First-principles data

At the r2SCAN+rVV10 level, triclinic PtTe5TiY in P1 (remark: the magnetic order is undecided) shows a magnetic moment per atom of 0.03 μB/atom.

According to G0W0@HSE06 with spin-orbit coupling, rhombohedral As2BaIn2Sn2 in R-3m (start: HSE06) has an energy margin of the topological classification (G0W0) of 0.00 eV, an E_inv (G0W0, negative for inverted bands) of -0.35 eV and a lasting inversion energy E_inv at the G_0W_0 level of 0.00 eV.

At the r2SCAN+rVV10 level, MoGeBi in Cccm shows a magnetic moment per atom of 0.00 μB/atom.

At the r2SCAN+rVV10 level, tetragonal CdFe2S4 in I-42m shows a maximum atomic magnetic moment μ_max of 3.44 μB, a μ_0M_s of 0.00 T and a lowest energy among non-FM spin configurations, referenced to FM of -425 meV per magnetic atom.

At the r²SCAN level, HoVO4 in P21/c shows a volume per atom of 12.2 Å3/atom. In the lab, HoVO4 (I41/amd) shows a volume of 13.30 Å³/atom (diffraction).

At the r²SCAN level, cubic AlCo7 in Im-3m shows a shear modulus of 106 GPa and a modulus of elasticity of 269 GPa.

At the r²SCAN level, Mn4Ni7Zn in P4mm shows a bulk modulus K of 167 GPa.

According to r²SCAN, triclinic Al17N3O21 in P1 has a shear modulus of 133 GPa and a modulus of elasticity of 333 GPa.

At the r2SCAN+rVV10 level, CoCu2GeAs3 in C2/m shows an E_form of -0.06 eV/atom.

At the r2SCAN+U level, rhombohedral InNiO3 in R3 shows a crystallographic density Dx of 6.75 g cm⁻³ and a formation energy with respect to competing phases of 137 meV per atom.

At the r²SCAN level, monoclinic Bi3CaMg5 in P2/m shows a crystallographic density Dx of 5.11 g cm⁻³, a formation energy with respect to competing phases of 37 meV per atom, a cohesion energy of 2.39 eV/atom and a DOS(EF) of 0.10 per eV per atom.

At the r²SCAN level, Ru2AgGe in Fm-3m shows a magnetic moment per atom of 0.32 μB/atom.

At the r²SCAN level, Au2Si3Bi in P1 shows an E_form of 0.05 eV/atom.

According to r²SCAN, orthorhombic CoPd11ScTi3 in Amm2 has a volume per atom of 14.8 Å3/atom.

At the r2SCAN+rVV10 level, Cs6CdBr6Cl2 in Fm-3m shows a bulk modulus K of 14 GPa.

According to r²SCAN, monoclinic AuGaHfO3 in P21/c has a crystallographic density Dx of 10.22 g cm⁻³, a formation energy with respect to competing phases of 51 meV per atom, a cohesion energy of 5.98 eV/atom and a DOS(EF) of 0.07 per eV per atom.

According to r2SCAN+rVV10, rhombohedral ReTeTh2 in R-3m has a bulk modulus K of 89 GPa.

According to r2SCAN+U, rhombohedral CaMg7O14V6 in R-3 has an energy lowering from the most stable collinear to a spiral spin structure of 5.4 meV per magnetic atom, a twist rate of the spin spiral of 318 ° per nm, a spin-spiral wavelength λ of 11 angstrom and a canting angle from collinear alignment of the spin spiral's closest spins that rotate relative to each other of 79 °.

At the HSE06 level, Li2Y2Sn2Mo9O24 in R3m shows a theoretical Eg^dir of 1.97 eV.

At the r2SCAN+U+rVV10 level, Co2Sb2O5 in P21/c shows a crystallographic density Dx of 6.14 g cm⁻³ and a formation energy with respect to competing phases of 77 meV per atom.

According to r2SCAN+rVV10, trigonal C2O6Zr in P31c has a volume per atom of 13.5 Å3/atom.

At the r2SCAN+DMFT at 600 K with a fixed double counting, paramagnetic level, trigonal Co2Pt3 in P-3m1 (double counting: fixed, bands: r2scan, kelvin: 600) shows a paramagnetic DMFT band gap of 0.0 eV, a max. long-lived local moment mz (DMFT, PM phase) of 1.33 μB and a largest equal-time local moment along one axis in DMFT of 1.76 μB.

According to r2SCAN+U, triclinic NiO5Zr2 in P-1 has a volume per atom of 11.3 Å3/atom.

According to r2SCAN+U, orthorhombic BiCaFeO4 in P212121 has a magnetic moment per atom of 0.00 μB/atom.